- rhombohedral CrCl3: DFT (LDA) calculated VBM–CBM gap 1.41 eV [measured: optical gap 1.76 eV (single crystal, low-temperature absorbance)]
- HfZrTi2Nb4Ge4 [Amm2], external pressure of 16 GPa: hybrid DFT (HSE06) calculated VBM–CBM gap 0.00 eV
- Ga4Al4P5As3 [Pmm2]: hybrid DFT (HSE06) calculated VBM–CBM gap 2.11 eV
- Xe [Fm-3m]: HSE06+D3 calculated VBM–CBM gap 7.38 eV [measured: Xe (solid): band gap 9.3 eV (solid, at zero pressure)]
- Sr2Ca4SeTe5 [C2/m], uniaxially strained by -2% along [010]: HSE12s calculated VBM–CBM gap 2.30 eV
- LaGaOSe2 [P4/nmm]: PBE0 calculated VBM–CBM gap 2.52 eV
- Bi3SbSTe5 [R3m]: HSE06+D3(BJ) calculated VBM–CBM gap 0.80 eV
- CuAsSe4 [C2/m]: hybrid DFT (HSE06) calculated VBM–CBM gap 0.00 eV
- Ga2InPAs2 [P3m1]: DFT-PBEsol (remark: doubtful: the gap is so narrow that the bands may be crossed or inverted) calculated VBM–CBM gap 0.10 eV
- C3H5N9 [P-1], -1.5% (001) biaxial strain: r2SCAN+D3(BJ)-ATM calculated VBM–CBM gap 3.54 eV
- ZrRuFeGe [F-43m]: DFT-PBEsol (remark: doubtful: the gap is so narrow that the bands may be crossed or inverted) calculated VBM–CBM gap 0.03 eV
- Ba2HfO4 [I4/mmm]: r2SCAN+SOC calculated VBM–CBM gap 3.83 eV
- CdHfO3 [R32], R3 order with 12% unlike pairs: TASK calculated VBM–CBM gap 2.18 eV
- rhombohedral BiFeO3, +5.4% shear, axes [1-100] and [11-20]: hybrid DFT (HSE06) calculated VBM–CBM gap 3.47 eV
- Ru4Rh2NiAl7 [C2/m]: SOGGA calculated VBM–CBM gap 0.00 eV
- In [I4/mmm]: rVV10 calculated VBM–CBM gap 0.00 eV [measured: band gap 0 eV (a metal, no gap)]
- PdTeO3 [P2_1/m], +1% (001) biaxial strain: GW (G0W0 from r2SCAN) calculated VBM–CBM gap 1.91 eV
- Ga2BN3 [Imm2]: DFT (r2SCAN) calculated VBM–CBM gap 3.15 eV
- Y2V2O7 [Fd-3m], external pressure of 3 GPa: DFT-PBEsol calculated VBM–CBM gap 0.00 eV
- MgGeN2 [R-3m], +1% strain along [1-100], no Poisson relaxation: hybrid DFT (HSE06) calculated VBM–CBM gap 3.76 eV [measured: MgGeN2 (Pna21): band gap 4.28 eV (film, optical transmittance)]
- Bi3S4 [R-3m]: hybrid DFT (HSE06) calculated VBM–CBM gap 0.00 eV
- Y3Sc3RhPbSi [P-6], -2.4% (0001) biaxial strain: DFT-PBEsol calculated VBM–CBM gap 0.00 eV
- Ga3VO7 [R3m]: GW (G0W0 from r2SCAN) calculated VBM–CBM gap 5.66 eV
- SiC [P3m1], -1% uniaxial strain along [1-100]: DFT (LDA) calculated VBM–CBM gap 1.56 eV [measured: unstrained SiC (2H, P63mc): band gap 3.2 eV]